Compound & Symmetry & System & Method & Result & experiment \\
\hline
Cr8Ru & I4/mmm & - & MACE-MPA-0 (machine-learned potential) & elastic stiffness coefficient c$_{44}$ 102.7 GPa; Poisson's ratio (Voigt–Reuss–Hill average) 0.260; longitudinal sound speed in the polycrystalline material 6.662 km s⁻¹; transverse wave speed c$_T$ in a polycrystalline solid 3.796 km s⁻¹; Debye temperature from elastic constants 548.0 K & - \\
Pt$_7$Pd$_2$ & P$\bar{3}$1m, no. 162 & - & PET-OMat-S (machine-learned potential) & elastic stiffness coefficient c$_{44}$ 34.64 GPa; Poisson's ratio (Voigt–Reuss–Hill average) 0.416; longitudinal sound speed in the polycrystalline material 3.869 km s⁻¹; transverse wave speed c$_T$ in a polycrystalline solid 1.468 km s⁻¹; Debye temperature from elastic constants 198.8 K & - \\
N & C2/m, no. 12 & at a pressure of 1 GPa & HLE16 & theoretical E$_g$ (direct) 7.902 eV & N2 (Pa-3): optical gap = 8.5 eV (film, 6 K, VUV absorption) \\
Ba$_2$HfSe$_4$ & P2$_1$/m, no. 11 & - & HSE06 & unit-cell edge length a 7.468 angstrom; lattice constant b 7.302 angstrom; lattice parameter c 9.164 angstrom; density 5.391 g/cm3; average nearest-neighbour interatomic distance 2.712 angstrom; cell angle beta (conventional cell) 108.6 degrees & - \\